crystal & space group & system & functional & volume [Å³ per atom] & experiment \\
\hline
orthorhombic IrCu$_3$Al$_8$ & No. 21 & - & r2SCAN meta-GGA & 14.8 & - \\
tetragonal Na$_4$LiBr$_5$ & No. 139 & [001] axis strained uniaxially by -0.5% & PET-MAD-S 1.6 (machine-learned potential) & 25.2 & - \\
Pb2HfTiO6 & Pmm2 & -0.8% biaxial strain in the (001) plane & MACE-MPA-0 (machine-learned potential) & 14.0 & - \\
MgZnO2 & P4/mmm & -1% uniaxial strain along [100] & rigid-ion Morse (force field) & 9.2 & - \\
rhombohedral FePt$_2$Ni$_4$ & No. 166 & under biaxial strain of -1.6% in the (0001) plane & EAM (force field) & 11.7 & - \\
In3P2As & Cc & -1% uniaxial strain along [001] & GFN1-xTB (tight binding) & 26.9 & - \\
In6P5As & C222 & +2.4% biaxial strain in the (001) plane & DFT (PBEsol) & 26.4 & - \\
hexagonal HfRhGe & No. 189 & - & DFT (PBE) & 16.7 & - \\
orthorhombic CdZn$_3$Te$_4$ & No. 38 & - & bond-order (force field) & 29.0 & - \\
tetragonal Cr$_3$MnGaAl & No. 99 & - & DFT (PBEsol) & 11.9 & - \\
rhombohedral ZnGeN$_2$ & No. 160 & - & PET-OMAD-S+D3(BJ) (machine-learned potential) & 11.3 & ZnGeN2 (Pna21): volume 11.40 Å³/atom (diffraction) \\
rhombohedral BaMgTi$_2$O$_6$ & No. 160 & - & r2SCAN meta-GGA & 12.5 & - \\
fcc Mo & - & - & PW91 & 16.1 & Mo (Im-3m): volume 15.58 Å³/atom (diffraction) \\
tetragonal Lu$_{12}$Ni$_2$In$_3$ & No. 139 & - & DFT (PBE) & 25.6 & - \\
WC-type MoC & - & - & DFT (PBE) & 10.4 & - \\
ZnMn5Ir2 & Amm2 & - & MACE-MPA-0 (machine-learned potential) & 12.9 & - \\